DFT results

Formula & Space group & experimental value & Theory & Remark & Result \\
\hline
NaGdHgF6 & P3 & - & r2SCAN & the magnetic order is undecided & largest atom-resolved magnetic moment 6.88 μB; volume magnetization μ0M 0.72 T; ferromagnetic stabilization energy relative to the lowest competing magnetic order 0.0 meV per magnetic atom \\
KGd(CO3)2 & P3m1 & - & r2SCAN & - & largest atom-resolved magnetic moment 6.88 μB; volume magnetization μ0M 0.00 T; ferromagnetic stabilization energy relative to the lowest competing magnetic order -1 meV per magnetic atom \\
spinel zinc ferrite & - & ordered moment = 3 μB (single crystal, for Fe, 6 K, single-crystal neutron diffraction); ZnFe2O4 (cubic spinel, Fd-3m): saturation magnetisation = 0.289 T (film, nanostructure, 298 K, as-sputtered in 27 mTorr O2, nanocrystalline, cation-disordered) & r²SCAN+U & - & largest atom-resolved magnetic moment 4.01 μB; volume magnetization μ0M 0.00 T; ferromagnetic stabilization energy relative to the lowest competing magnetic order -6 meV per magnetic atom \\
GdNiGe & Pnma & - & r2SCAN & - & largest atom-resolved magnetic moment 7.07 μB; volume magnetization μ0M 0.00 T; abs(P(EF)) 0.00 %; ferromagnetic stabilization energy relative to the lowest competing magnetic order -7 meV per magnetic atom \\
Ta2MoS6 & P63/m & - & r²SCAN+rVV10 & - & largest atom-resolved magnetic moment 0.35 μB; volume magnetization μ0M 0.00 T; abs(P(EF)) 0.00 %; ferromagnetic stabilization energy relative to the lowest competing magnetic order -6 meV per magnetic atom \\
Mn11Ge8 & Pnma & saturation moment per atom = 0.029 μB (Mn11Cr8 type, ferromagnetic state above 150 K) & r2SCAN & - & largest atom-resolved magnetic moment 3.58 μB; volume magnetization μ0M 1.42 T; abs(P(EF)) 11 %; ferromagnetic stabilization energy relative to the lowest competing magnetic order 17 meV per magnetic atom \\
YZrGa & I4/mmm & - & r2SCAN & the magnetic order is undecided & largest atom-resolved magnetic moment 0.14 μB; abs(P(EF)) 7 %; ferromagnetic stabilization energy relative to the lowest competing magnetic order 2 meV per magnetic atom \\
Mn8Ni9Al18Sb & C2/m & - & r2SCAN & the magnetic order is undecided & largest atom-resolved magnetic moment 3.28 μB; volume magnetization μ0M 0.59 T; abs(P(EF)) 11 %; ferromagnetic stabilization energy relative to the lowest competing magnetic order 0.0 meV per magnetic atom \\
Hf2TaMn3 & P4/mmm & - & r2SCAN & the magnetic order is undecided & largest atom-resolved magnetic moment 2.91 μB; volume magnetization μ0M 0.26 T; abs(P(EF)) 60 %; ferromagnetic stabilization energy relative to the lowest competing magnetic order 2 meV per magnetic atom \\
Fe3NiSi & C2/m & - & r2SCAN & - & largest atom-resolved magnetic moment 2.76 μB; volume magnetization μ0M 1.68 T; abs(P(EF)) 24 %; ferromagnetic stabilization energy relative to the lowest competing magnetic order 33 meV per magnetic atom \\
Nb4VS8 & P6_3/mmc & - & r2SCAN & the magnetic order is undecided & largest atom-resolved magnetic moment 1.77 μB; volume magnetization μ0M 0.09 T; abs(P(EF)) 11 %; ferromagnetic stabilization energy relative to the lowest competing magnetic order -1 meV per magnetic atom \\
Ni2O(PO4) & I41/amd & - & r²SCAN+U & - & largest atom-resolved magnetic moment 1.47 μB; volume magnetization μ0M 0.42 T; abs(P(EF)) 100 %; ferromagnetic stabilization energy relative to the lowest competing magnetic order 10 meV per magnetic atom \\
Eu2H5 & I4_1/amd & - & r2SCAN & - & largest atom-resolved magnetic moment 6.35 μB; volume magnetization μ0M 1.87 T; abs(P(EF)) 100 %; ferromagnetic stabilization energy relative to the lowest competing magnetic order 17 meV per magnetic atom \\
ScMnSi & Pnma & - & r2SCAN & - & largest atom-resolved magnetic moment 3.37 μB; volume magnetization μ0M 0.00 T; abs(P(EF)) 0.00 %; ferromagnetic stabilization energy relative to the lowest competing magnetic order -121 meV per magnetic atom \\
Sc3Mg4Al & P4mm & - & r2SCAN & - & largest atom-resolved magnetic moment 0.19 μB; volume magnetization μ0M 0.00 T; abs(P(EF)) 4 % \\
Mn3Zn5 & Cmmm & - & r²SCAN+rVV10 & the magnetic order is undecided & largest atom-resolved magnetic moment 3.70 μB; volume magnetization μ0M 0.39 T; abs(P(EF)) 12 %; ferromagnetic stabilization energy relative to the lowest competing magnetic order -7 meV per magnetic atom \\